Simulation summary

Experimentally, La2O3 (P-3m1) has a band gap of 5.5 eV (optical edge). AM05 predicts that rhombohedral La2O3 (lanthanum oxide) (#148) has a calculated bandgap of 3.71 eV.

Measurements on unstrained YSi (Cmcm) find a band gap of 0 eV (metallic, no gap). AM05 predicts that CrB-type YSi (Cmcm) (-0.8% uniaxial strain along [100]) has a calculated bandgap of 0.00 eV.

HSE06 predicts that tetragonal Zn3SSe2 (#119) (ε_biax = +0.8% in the (001) plane) has a calculated bandgap of 2.65 eV.

SCAN predicts that orthorhombic Sr2CdAsSb (#36) (ε_biax = +0.5% in the (010) plane) has a calculated bandgap of 0.61 eV.